According to PBEsol, In4GaNSb4 in Cm has a V/N of 28.4 Å³ per atom.
At the MACE-MPA-0 (machine-learned potential) level, rutile GeO2 shows a V/N of 9.7 Å³ per atom. In experiments on it, the volume is 9.23 Å³/atom (diffraction).
At the r2SCAN level, AgPt3B in P6/mmm shows a V/N of 14.7 Å³ per atom.
At the PBEsol level, In4Ga3N6As in R3m shows a V/N of 15.1 Å³ per atom.
At the PBEsol+D3 level, MgBe2N2 in P-3m1 shows a V/N of 7.5 Å³ per atom. In experiments on MgBe2N2 (P-3m1), the volume is 7.70 Å³/atom (diffraction).
At the MACE-MPA-0 (machine-learned potential) level, SrCaRu2O6 in I-42m (-1.5% biaxial strain in the (100) plane) shows a V/N of 12.1 Å³ per atom.
At the r2SCAN level, rock-salt PbTe in Fm-3m (+2.4% uniaxial strain along [001]) shows a V/N of 35.5 Å³ per atom. As measured, unstrained PbTe (Fm-3m) has a volume of 33.61 Å³/atom (298 K, diffraction).
At the r2SCAN+D3(BJ) level, ordered SnPtS3.5Se0.5 in Cm (uniaxially strained by -1.5% along [100]) shows a V/N of 21.5 Å³ per atom.
According to PBEsol, SiGa in Fm-3m has a V/N of 17.3 Å³ per atom.
According to PBEsol, ordered Ba0.5Sr0.5ZrS3 in P-6m2 (P = 1 GPa) has a V/N of 23.4 Å³ per atom.
At the PET-OMat-S+D3(BJ) (machine-learned potential) level, Na5PH2 in P4/mmm shows a V/N of 20.6 Å³ per atom.
According to r2SCAN, TaGe in F-43m has a V/N of 24.6 Å³ per atom.
According to PBE, SmO in Fm-3m (at 12 GPa) has a V/N of 14.5 Å³ per atom. Experiment gives SmO (Fm-3m) at ambient pressure a volume of 15.52 Å³/atom (diffraction).
At the PBE level, PdNi2Sn in Fm-3m shows a V/N of 14.2 Å³ per atom.
At the CHGNet 0.3.0 (machine-learned potential) level, MnFeNi2 in I-4m2 (+1.2% biaxial strain in the (001) plane) (remark: not the ground state) shows a V/N of 11.4 Å³ per atom.
According to PET-OMat-S (machine-learned potential), NbNi2Zn in P4/mmm has a V/N of 13.2 Å³ per atom.